Task: estimate the r²SCAN result for SrTi2Ir3 (P4/mmm) (on the lattice of LaTi2Ir3) (remark: without LO-TO splitting).
Answer: top optical phonon 339 cm⁻¹

Task: estimate the r²SCAN result for Ca3Cd (Pm-3m).
Answer: lowest optical phonon at the zone centre (negative if imaginary) 66.83 cm⁻¹

Task: estimate the r²SCAN result for HfSiC2 (P3m1) (-0.5% uniaxial strain along [0001]).
Answer: energy relative to the unstrained cell 0.194 meV/atom and uniaxial stress, positive in tension -0.900 GPa

Q: What does PET-OMAD-S (machine-learned potential) give for Sn3SiO8 (Immm)?
A: The volume is 11.1 Å³ per atom.

Task: estimate the PBEsol result for Pt3Cu2 (R-3m) (at 16 GPa) (remark: without LO-TO splitting).
Answer: top optical phonon 284 cm⁻¹

Task: estimate the r²SCAN result for WMoCSi (Pmm2).
Answer: density of states within about 0.2 eV of the Fermi level 0.447 states/eV per atom, mean Fermi velocity 3.895 10⁵ m/s, Drude plasma energy (mean over directions) 4.184 eV and resistivity times mean free path, ρλ (mean over directions) 13.43 10⁻¹⁶ Ω m²

Q: What does r2SCAN+D3(BJ) give for CdI2-type HfSe2 (+1.6% uniaxial strain along [1-100])?
A: The volume is 25.5 Å³ per atom.

Q: What does HSE06 give for Hf2NbMo3 (R-3m)?
A: The density of states within about 0.2 eV of the Fermi level is 0.455 states/eV per atom.

Q: What does HSE06 give for GaAlB2As4 (Pm)?
A: The volume is 18.1 Å³ per atom.

Q: What does PBEsol give for Al5P2AsSb2 (I-4m2)?
A: The theoretical smallest direct gap is 0.722 eV.

Q: What does SevenNet-0 (machine-learned potential) give for MgCdZn2S4 (P-42m)?
A: The volume is 22.4 Å³ per atom.

Q: What does LDA give for ScAl2Si2 (P-3m1)?
A: The density of states within about 0.2 eV of the Fermi level is 0.369 states/eV per atom.

Task: estimate the MACE-MPA-0 (machine-learned potential) result for Zr3NbZn2 (P4/mmm).
Answer: bulk modulus 101 GPa

Task: estimate the PBEsol result for NiGeF6 (R-3).
Answer: lowest optical phonon at the zone centre (negative if imaginary) 135.9 cm⁻¹

Task: estimate the r²SCAN result for Na2Se5 (C2/m).
Answer: hole mass (harmonic mean over directions) 0.417 m_e

Q: What does vdW-DF3-opt1 give for CaGaAlS4 (P4/nbm)?
A: The volume is 21.3 Å³ per atom.

Q: What does HSE06 give for Cd2Fe3Si (R-3m) (+0.8% biaxial strain in the (0001) plane)?
A: The density of states within about 0.2 eV of the Fermi level is 0.264 states/eV per atom, the spin polarisation near the Fermi level is -46.64 %, the largest spin moment on one atom is 3.008 μB, the energy relative to the unstrained cell is 1.395 meV/atom and the mean in-plane stress, positive in tension is 1.805 GPa.

Task: estimate the SevenNet-0 (machine-learned potential) result for Zr2VC (P-6m2).
Answer: lowest optical phonon at the zone centre (negative if imaginary) 27.00 cm⁻¹

Q: What does PBEsol give for Na2YAgBr6 (R3) (remark: doubtful)?
A: The hole mass (harmonic mean over directions) is 3.648 m_e.

Q: What does PBEsol+DMFT give for PdSe (P4_2/mmc)?
A: The largest lasting moment of a d shell in the paramagnet is 0.015 μB, the largest instantaneous moment of a d shell is 0.819 μB and the mass enhancement of the quasiparticles is 1.037.

Q: What does HSE06+D3(BJ) give for epsilon-InSe?
A: The theoretical band gap is 1.17 eV.
When it is measured, the band gap is 1.31 eV (4 K, near-band-edge photoluminescence peak).

Q: What does PBEsol give for Cs2TaOCl5 (I4mm)?
A: The hole mass (harmonic mean over directions) is 1.806 m_e.

Task: estimate the PBEsol result for MgZn3Se3Te (R3m).
Answer: theoretical smallest direct gap 0.686 eV

Task: estimate the MACE-MPA-0 (machine-learned potential) result for TaRh5 (Cmmm).
Answer: bulk modulus 272 GPa